DFT results

When CuTe2V (space group P2_1/m) is calculated with PBEsol+DMFT, the calculated Eg is 0.00 eV.
We ran r²SCAN+D3(BJ) on SSe7Ti2V2 (space group P3m1) (at the lattice parameters of Ti2Mo2SSe7) and found that its calculated Eg is 0.00 eV.
When ReTa2 (space group I4/mmm) (at the lattice parameters of Ta2Cr) is calculated with HSE12, the calculated Eg is 0.00 eV.
We ran OFR2 on AsGaNi5 (space group P4/mmm) and found that its calculated Eg is 0.00 eV.
We ran GW (G0W0@PBEsol) on GaHg2RbTe4 (space group I222) and found that its calculated Eg is 1.90 eV.
When LaNbB4 (space group P6/mmm) is calculated with HSE03, the calculated Eg is 0.00 eV.
When MnNa2O6Te (space group R3) ((10-11)-layered antiferromagnetic order) is calculated with TM, the calculated Eg is 2.15 eV.
We ran DFT (r2SCAN) on Ag2SeSiTe3Zn (space group Cm) and found that its calculated Eg is 0.47 eV.
When Cl6In2LaTl (space group R3) is calculated with hybrid DFT (HSE06), the calculated Eg is 4.42 eV.
We ran r²SCANh on KLuTe4 (space group P4/nbm) and found that its calculated Eg is 0.50 eV.
When CMgZr3 (space group Pm-3m) is calculated with hybrid DFT (HSE06), the calculated Eg is 0.00 eV.
We ran rVV10 on CH6N4O4 (space group P2_1/c) (at 2 GPa) and found that its calculated Eg is 2.11 eV.
We ran evGW0@r²SCAN on C2N2S (space group Pbca) ((100) biaxial strain, ε = +1%) and found that its calculated Eg is 7.42 eV.
In experiments on AsSe (amorphous) at ambient pressure, the optical gap is 1.55 eV (298 K, glass; edge at 15% transmission, 0.178 cm thick (absorption about 8 cm-1), optical transmission). We ran M11 on arsenic monoselenide (space group C2/c) (at 3 GPa) (remark: doubtful: differences from other cells or methods may come from unequal k-meshes, smearings or other settings) and found that its calculated Eg is 5.38 eV.
When Ag4Au3In2 (space group C2/m) is calculated with hybrid DFT (HSE06), the calculated Eg is 0.00 eV.
When NiRu7W2 (space group P3m1) is calculated with PBEsol+SOC, the calculated Eg is 0.00 eV.
When Cu7Ni3 (space group Cm) is calculated with DFT (r2SCAN), the calculated Eg is 0.00 eV.
When GeNi4Si3Zr3 (space group Imm2) ((001) biaxial strain, ε = -1%) is calculated with DFT (r2SCAN), the calculated Eg is 0.00 eV.
Experiment gives C18H12 (C2/c) at ambient pressure an optical gap of 3.3 eV (20 K, transmission EELS). We ran DFT (LDA) on C18H12 (space group C2/c) (at 1.5 GPa) and found that its calculated Eg is 2.23 eV.
When Al2CoIr (space group P4/mmm) (+3% biaxial strain parallel to (001), zero out-of-plane strain) is calculated with hybrid DFT (HSE06), the calculated Eg is 0.00 eV.
We ran DD-r²SCANH on AgS7Sc5Se (space group R3m) and found that its calculated Eg is 2.59 eV.
When Cl6SiZn (space group R-3) (at the lattice parameters of CdSiCl6) is calculated with evGW0@r²SCAN, the calculated Eg is 4.47 eV.
Experimentally, unstrained SnO (P4/nmm) has a band gap of 0.7 eV. When tin monoxide (space group I4/m) ((100) biaxial strain, ε = +2.4%) is calculated with hybrid DFT (HSE06), the calculated Eg is 1.73 eV.
When CaO10SrTi4 (space group P1) is calculated with hybrid DFT (HSE06), the calculated Eg is 4.65 eV.
When I4Li2Mg (space group Cmmm) is calculated with DFT-PBEsol, the calculated Eg is 3.33 eV.
We ran GW (G0W0@r²SCAN) on a nanosheet of Bi2Ge2Te5 and found that its calculated Eg is 1.16 eV.
When CrPt9Ag2 (space group P4/mmm) is calculated with hybrid DFT (HSE06), the calculated Eg is 0.00 eV.
When CoHfSi (space group Pnma) ((010) biaxial strain, ε = -2%) is calculated with rMS-RPBEl, the calculated Eg is 0.00 eV.
We ran r²SCAN+rVV10 on AsInSc2Y (space group P4/mmm) and found that its calculated Eg is 0.00 eV.
We ran TM on Au8Cd3 (space group C2/m) and found that its calculated Eg is 0.00 eV.
When PbSn4Te5 (space group C2/m) is calculated with DFT (r2SCAN), the calculated Eg is 0.29 eV.
Experimentally, unstrained Ba3Y4O9 (R3) has a band gap of 5.59 eV (powder, diffuse reflectance). When Ba3Y4O9 (space group R3) (-1.2% biaxial strain in the (0001) plane) is calculated with hybrid DFT (HSE06), the calculated Eg is 5.00 eV.